* ZnGaInO4 (#160), ε_[0001] = -1.5%, uniaxial: PBE0 computed E_g 3.91 eV [lab value: unstrained ZnGaInO4 (phase not stated): band gap 3.4 eV]
* romarchite (SnO), biaxially strained by +2.4% in the (001) plane: PBE+D3(BJ) computed E_g 0.34 eV [lab value: unstrained SnO (P4/nmm): band gap 0.7 eV]
* Al2GaPAs2 (#119), biaxially strained by +2% in the (001) plane: GGA-PBE computed E_g 1.09 eV
* CrVTi4C4 (#12): r²SCAN computed E_g 0.00 eV
* Ga2CuAgSe4 (#82), biaxially strained by +2% in the (001) plane: TPSS computed E_g 0.22 eV
* Mn2P2S3Se3 (#146), biaxially strained by -0.5% in the (0001) plane: HSE computed E_g 2.56 eV
* Ga2Sr (#191): PBEsol+D3(BJ) computed E_g 0.00 eV
* ZrHfO4 (#115): GW (G0W0@PBE) computed E_g 5.85 eV